Simulation summary

r²SCAN+rVV10 predicts that MnNbTe (F-43m) has a mean atomic volume of 17.4 Å3/atom.
r²SCAN gives Sr4CdSi7 (Fmm2) a mean atomic volume of 23.8 Å3/atom.
As measured, Li2O2 (P63/mmc) has a volume of 8.47 Å³/atom (diffraction). r²SCAN gives Li2O2 (lithium peroxide) (P-62m) a mean atomic volume of 8.0 Å3/atom.
r²SCAN gives Ti2Nb2Zn (I4/mmm) a mean atomic volume of 16.8 Å3/atom.